First-principles data

Within r2SCAN, UC2Te (space group C2/m) is found to have a calculated VBM–CBM gap of 0.00 eV.

Sr3I4 (space group P63/mmc) was studied in r²SCAN+rVV10, where its density ρ equals 4.16 g/cc, its decomposition energy (negative if stable) equals 131 meV/atom and its cohesive energy equals 3.20 eV per atom.

AgBiTeBr2 (space group Cmcm) was studied in r²SCAN+rVV10, where its E_f equals -0.47 eV per atom.

Rb2TlPdCl5 (space group P4/nmm) was studied in r2SCAN, where its atomic volume equals 30.5 Å3/atom.

Ra2FeWO6 (space group I4/mmm) was studied in r2SCAN, where its E_f equals -2.56 eV per atom.

Sc5NiSi2 (space group Cmcm) was studied in r2SCAN, where its atomic volume equals 19.4 Å3/atom.

Within r2SCAN, Ca7Se6Cl2 (space group Fm-3m) is found to have a high-frequency dielectric constant ε∞ (r2SCAN) of 4.69.

In experiments on TiO2 (P42/mnm), the volume is 10.39 Å³/atom (300 K, diffraction). TiO2 (space group Fd-3m) was studied in r2SCAN, where its atomic volume equals 12.2 Å3/atom.